Computed values

1. ordered Ge$_{0.5}$Si$_{2.5}$N$_{4}$ [Pm], In atom occupying a Si lattice site (site 5 of 5), 1 out of 15: rev-vdW-DF2 (remark: doubtful: it includes the strain energy of another functional's geometry) ΔE$_{sub}$ 5.85 eV
2. CrTi$_{3}$CN$_{3}$(010) surface [Cm], 4.5-Å-thick slab: DFT (PBEsol) surface energy γ 3.04 J/m²
3. SbGaSe2S [Pm]: r2SCAN+rVV10 calculated band gap 0.76 eV
4. NbSiC$_{2}$(10$\bar{1}$0) surface [P6$_{3}$mc], 8.2-Å-thick slab: DFT (PBEsol) (remark: doubtful: it includes the strain energy of another functional's geometry) surface energy γ 1.81 J/m²
5. AlGa$_{2}$Sb$_{3}$(11$\bar{2}$0) surface [P3m1], 6.6-Å-thick slab: DFT (PBE) ionisation energy 4.69 eV
6. PdFeMnSi [F$\bar{4}$3m]: DFT (PBEsol) cell length a 5.809 Å
7. TiMo [P21/m], (001) surface, 5.1 Å film: DFT (PBEsol) vacuum work function 3.49 eV
8. InAl$_{3}$P$_{2}$AsSb [Pmm2]: DFT (PBE) bulk elastic modulus 63 GPa
9. FeNbSe4 [Cm]: DFT-LDA (remark: doubtful: it includes the strain energy of another functional's geometry) ΔH$_{f}$ -0.63 eV atom⁻¹
10. L12 InAg$_{3}$(111) surface, 9.8-Å-thick slab: PBE+D3(BJ) vacuum work function 4.31 eV
11. TaScO$_{4}$ [Pnc2]: DFT (PBEsol) calculated largest gap near E$_{F}$ 3.606 eV, calculated gap between the highest occupied and lowest unoccupied levels 3.606 eV
12. TiSO [Cmmm]: DFT (PBEsol) (remark: doubtful: the cell and its end members may not have kept one structure) energy of mixing ΔE$_{mix}$ (reference states: TiO$_{2}$ and TiS$_{2}$, both in space group P42/mnm) 83.78 meV per atom
13. K4Br3Cl [Im-3m]: r2SCAN0 calculated largest gap near E$_{F}$ 6.653 eV, calculated gap between the highest occupied and lowest unoccupied levels 6.653 eV
14. alpha-V$_{2}$Zn$_{3}$O$_{8}$, Ga atom occupying a Zn lattice site (site 1 of 2), 1 out of 6: DFT (PBE) calculated largest gap near E$_{F}$ 2.661 eV, calculated gap between the highest occupied and lowest unoccupied levels 0.000 eV; vs measured: undoped V2Zn3O8 (Cmce): band gap 2.96 eV (powder, UV-vis absorption edge with integrating sphere)
15. In$_{2}$Ca [P6$_{3}$/mmc]: DFT (PBEsol) density of states within about 0.2 eV of the Fermi energy 0.169 states/eV per atom
16. Cd$_{3}$SSe$_{2}$(100) surface [Imm2], 6.5-Å-thick slab: DFT (PBE) surface energy γ 0.31 J/m²
17. MoTaSSe$_{3}$ [P3m1], neutral Se-on-S antisite defect, 24 atoms per supercell: optB88-vdW (remark: doubtful) density of states within about 0.4 eV of the Fermi energy 0.360 states/eV per atom
18. Zn$_{2}$Mg$_{2}$Cd$_{4}$Se$_{3}$Te$_{5}$ [Pm]: DFT (PBEsol) hole eff. mass (directional harmonic avg.) 0.225 m_0, energy of mixing ΔE$_{mix}$ (reference states: Cd$_{4}$Zn$_{4}$Se$_{3}$Te$_{5}$ and Cd$_{4}$Mg$_{4}$Se$_{3}$Te$_{5}$, both in space group Pm) 14.97 meV per atom
19. Bi$_{3}$Al$_{2}$Ga(010) surface [Imm2], 13.5-Å-thick slab: revPBE ionisation energy 3.94 eV
20. Bi$_{2}$Sb$_{2}$SeTe$_{5}$, nanosheet: DFT (PBE) electron affinity χ 4.50 eV
21. Al2In2BP5 [Cm]: r2SCAN meta-GGA mean interatomic distance between indium and its 4 nearest neighbouring atoms 2.520 Å, mean interatomic distance between aluminum and its 4 nearest neighbouring atoms 2.367 Å
22. MoPAs(010) surface [Cmc2$_{1}$], 11.6-Å-thick slab: DFT (PBE) avg. NN distance r$_{NN}$ 2.391 Å, z$_{max}$ − z$_{min}$ of the slab's atomic positions 10.57 Å, minimum distance between any two atoms 2.304 Å
23. ZnCuNiTi(110) surface [P4mm], 8.6-Å-thick slab: DFT (PBEsol) (remark: doubtful: it includes the strain energy of another functional's geometry) surface energy γ 1.61 J/m²
24. Au$_{3}$Co [Pm$\bar{3}$m], neutral Co vacancy, cobalt-rich, 32 atoms/cell: MACE-MPA-0 (machine-learned potential) E$_{form}$ -0.47 eV
25. Mo [Im$\bar{3}$m], Ta at a substitutional site, 12.5% Ta doping: DFT (PBE) cell length a 3.176 Å, mean distance between the dopant and its 8 nearest neighbours 2.750 Å, atomic volume change ΔΩ/Ω$_{0}$ 1.706 %
26. CaZnC2O6 [R-3], Al substituting for C, 1 in 8: r2SCAN+D3(BJ) ΔE$_{sub}$ -0.04 eV
27. Cd$_{3}$Se$_{2}$Te(11$\bar{2}$0) surface [P3m1], 9.0-Å-thick slab: DFT (PBE) ionisation energy 5.56 eV
28. ordered InGa0.5Al0.5O3 [R3], neutral vacancy on the Ga sublattice (V_{Ga}), 40-atom supercell, referenced to the pure elements: DFT (PBEsol) E$_{form}$ 9.21 eV
29. Nb$_{2}$HfC$_{3}$(100) surface [C2/m], 9.6-Å-thick slab: PET-OMAD-S (machine-learned potential) surface energy γ 3.40 J/m²
30. Ga$_{2}$GeSe [R3m], Zn atom occupying a Ga lattice site (next to 3 Ge and 1 Se), 1 out of 32: PBE+D3(BJ) density of states within about 0.4 eV of the Fermi energy 0.166 states/eV per atom
31. AlSc$_{2}$N$_{3}$(10$\bar{1}$0) surface [P$\bar{3}$m1], 5.4-Å-thick slab: DFT-LDA (remark: doubtful: it includes the strain energy of another functional's geometry) surface energy γ 2.91 J/m²
32. Al$_{2}$GaInO$_{6}$ [R3], Sn atom occupying an Al lattice site (site 2 of 2), 1 out of 8: DFT (PBE) cell length a 5.127 Å, unit cell dimension c 13.92 Å, mean distance between the dopant and its 6 nearest neighbours 2.111 Å, atomic volume change ΔΩ/Ω$_{0}$ 4.318 %